First-principles data

- CsK₄CuAs₂ in P6₃/mmc: HSE06 calculated energy band gap 1.10 eV
- CoPSe in Pmn2₁: HSE06 calculated energy band gap 0.63 eV
- Ce₂PrPm₃N₆ in C2/m: HSE06 (remark: 4f levels left out) calculated energy band gap 0.00 eV
- Rb2GaTe3O12 in R-3m: r²SCAN calculated energy band gap 0.00 eV
- C₁₁H₁₂N₄O in C2/c: r²SCAN+rVV10 calculated energy band gap 3.21 eV
- C26H20Eu2N4O18 in P-1: HSE06 calculated energy band gap 2.81 eV
- K₃Y₂PaS₆ in C2/m: HSE06 calculated energy band gap 0.00 eV
- La₂Rh₂Sn in C2/c: HSE06 calculated energy band gap 0.00 eV
- Sc₂HfZr₃N₆ in C2/m: HSE06 calculated energy band gap 0.00 eV
- Ba3SrCu2 in C2/m: r²SCAN+rVV10 calculated energy band gap 0.00 eV
- Sc2Mg2Au3Zn in P-4m2: r²SCAN calculated energy band gap 0.00 eV
- Ba₅Au₂O₈ in I4/mmm: HSE06 calculated energy band gap 2.85 eV
- La₂CuFeO₆ in R3̄: HSE06 calculated energy band gap 1.40 eV
- Cs3Bi3NpSe8 in R-3m: HSE06 calculated energy band gap 1.93 eV
- RbTlCuCl₅ in C2/c: r²SCAN+rVV10 calculated energy band gap 0.24 eV
- NiFeIrO6 in P-31c: HSE06 calculated energy band gap 0.00 eV
- K3Pr2AcO6 in C2/m: HSE06 (remark: 4f levels left out) calculated energy band gap 5.01 eV
- TlCaLaCl₆ in P3̄1c: HSE06 calculated energy band gap 5.31 eV
- C₁₃H₁₀Br₂N₂O in C2/c: r²SCAN+rVV10 calculated energy band gap 3.55 eV
- Cr₃Al₈ in C2/m: HSE06 calculated energy band gap 0.00 eV
- Cu₂HgI₃Cl in Cm: HSE06 calculated energy band gap 1.47 eV
- Na₂ThAs₂ in P3̄m1: HSE06 calculated energy band gap 1.80 eV
- orthorhombic LiInS₂: HSE06 calculated energy band gap 3.32 eV; vs observed: band gap = 3.56 eV (295 K, optical transmittance)
- C₂₄H₁₄F₁₂N₄O₈Rh₂ in P1̄: HSE06 calculated energy band gap 1.46 eV
- C₂₆H₁₆F₈P₂ in P1̄: HSE06 calculated energy band gap 4.05 eV
- AcIO₄ in P2₁/c: r²SCAN calculated energy band gap 3.12 eV
- LiAcIrO₅ in C2/c: r²SCAN calculated energy band gap 0.42 eV
- Mg₆AgIn in P6̄m2: r²SCAN calculated energy band gap 0.00 eV
- RbTl₂TmCl₆ in R3̄: HSE06 (remark: 4f levels left out) calculated energy band gap 5.08 eV
- LiAc4Ti3O12 in P-1: HSE06 calculated energy band gap 1.65 eV
- Sc6AsTe3Se2 in C2/m: r²SCAN calculated energy band gap 0.00 eV
- ScNi₅As in P4/mmm: r²SCAN calculated energy band gap 0.00 eV